| Formula | Symmetry | System | Functional | Remark | Atomic volume [Å^3/atom] | experiment |
|---|---|---|---|---|---|---|
| CdAg2 | Fd-3m | - | GGA-PBE | - | 20.2 | - |
| S | P3121 | - | DFT-LDA | doubtful: it relaxed to a cell whose proportions differ from the given one's by over 8% | 20.9 | S (Fddd): volume 25.76 Å³/atom (298 K, diffraction) |
| Sn3S2Se4 | C2/m | - | PBE+D3(BJ) | - | 24.5 | - |
| Ti3Zr2N5 | R-3m | - | MACE-MPA-0 (machine-learned potential) | - | 10.6 | - |
| β-Mg3As2 | P-3m1 | - | PET-MAD-S 1.6 (machine-learned potential) | - | 21.2 | Mg3As2 (Pn-3m): volume 22.70 Å³/atom (diffraction) |
| YbGePCl | R3m | +1.6% biaxial strain parallel to (0001) | rev-vdW-DF2 | - | 24.2 | - |
| trigonal Te | P3121 | +2.4% biaxial strain in the (0001) plane | PBE+D3(BJ) | - | 33.0 | unstrained Te (P3121): volume 33.94 Å³/atom (diffraction) |
| W2VCrN4 | Pmm2 | - | MACE-MPA-0 (machine-learned potential) | - | 9.3 | - |